Computed values

Compound; Symmetry; Case; experimental value; Functional; Remark; Calculated min. direct gap [eV]
Li2TaNbO6; Pmm2; +3.6% shear strain between [010] and [001]; -; PBE; -; 2.041
ScAlO3 perovskite; Pnma; -; -; HSE06; -; 6.795
monoclinic ordered Mg0.5Zn0.5O; Cm; (100)-plane biaxial strain: +2%, cell clamped out of plane; Mg0.5Zn0.5O (alloy, P63mc): band gap 4.5 eV (film); r²SCAN; -; 2.459
tetragonal Ca4NSbBr2; I-4m2; at a pressure of 3 GPa; -; PBE0@PBE; -; 3.015
O3Br; -; atomically thin sheet; -; HSE06@PBE; -; 2.596
rhombohedral Li2TaSbO6; R-3; -; -; HSE06@PBE; -; 5.324
InGaO3; R-3; -; InGaO3 (β-Ga2O3 type, C2/m): band gap 3.3 eV (approximate); HSE06@PBE; -; 3.143
rhombohedral ordered Sn0.75Si0.25O2; R-3; (0001) plane strained biaxially by +0.5%; -; LAK; -; 2.237
α-Fe2O3; -; (0001) plane strained biaxially by +3%; unstrained Fe2O3 (corundum, R-3c): smallest direct gap 2.58 eV (photoelectrochemical spectral response); PBE; doubtful: the run may have ended in a false, metastable or unconverged electronic or spin state; 0.562
tetragonal AgCuAl2S4; I-4; -; -; HSE03; -; 2.813
half-Heusler LiZnN; -; -; band gap 1.91 eV (at an unstated temperature); B3PW91; -; 1.841
tetragonal ordered Sc0.5Ga0.5BN2; P-42m; +0.8% uniaxial deformation along [110]; -; PBEsol; -; 2.524
orthorhombic AgNbO3; Cmcm; -; AgNbO3 (Pbcm): band gap 2.8 eV (polycrystal, UV-vis absorption); PBE; -; 0.936
cubic CdGa2S4; Fd-3m; -; CdGa2S4 (thiogallate, I-4): smallest direct gap 3.25 eV (300 K, forbidden transition, optical); PBEsol+D3; -; 1.748
hexagonal WO2; P63/mmc; -; -; LDA; -; 1.421
cubic CaF2; Fm-3m; -; smallest direct gap 12.1 eV (far-UV reflectance); PBE; -; 7.707
orthorhombic ordered Ge0.25Si0.75O2; Immm; -; -; LDA; -; 3.735
orthorhombic ordered Hf0.5Zr0.25Ti0.25O2; C222; -; -; AM05; -; 3.048
defect chalcopyrite ZnIn2Se4; -; -; smallest direct gap 1.82 eV (thiogallate, 300 K, optical); PBEsol; -; 0.927
InS; P63/mmc; -; InS (orthorhombic, Pnnm): smallest direct gap 2.58 eV (single crystal, 10 K, optical absorption); LDA (VWN); -; 0.553
orthorhombic HfSnO4; Cmmm; -1% uniaxial deformation along [010]; -; rSCAN; -; 3.043
monoclinic ordered MoTe0.75S1.25; Cm; (100) plane strained biaxially by -1.5%; -; LDA; -; 0.842
monoclinic Ca2BiTaO6; P21/c; -; -; PBEsol; doubtful: the gap is so narrow that the bands may be crossed or inverted; 0.045
hexagonal BN; -; at a pressure of 4 GPa; BN (hexagonal (layered), P63/mmc): smallest direct gap 6.42 eV (film, 300 K, photocurrent excitation spectroscopy); PBEsol; -; 3.071
CuCl; P63mc; on the lattice of CuBr; unstrained CuCl (F-43m): band gap 3.4 eV (4 K); GFN1-xTB (tight binding); -; 1.700
rhombohedral ZnB2ZrO6; R-3; with the lattice vectors of CdB2ZrO6; -; HSE06@PBE; -; 5.754
tetragonal PbTiO2S; P4/mmm; -; -; HSE06; -; 0.933
AlB7N8; Imm2; -; -; LDA; -; 2.873
In2GaAlAs4; Cm; +4.5% shear strain between [100] and [010]; -; HSEsol; doubtful: the step to a band edge, which was taken from another method's bands, may not hold here; 0.593
B2Al4PAs5; Cm; -; -; r²SCAN; -; 0.511
tetragonal ordered BaZr0.5Ti0.5O3; P4mm; -; -; PBE; -; 2.005
monoclinic Mg3Hg3Se5S; Cm; (001) plane strained biaxially by +0.5%; -; HSE06@PBE; -; 1.102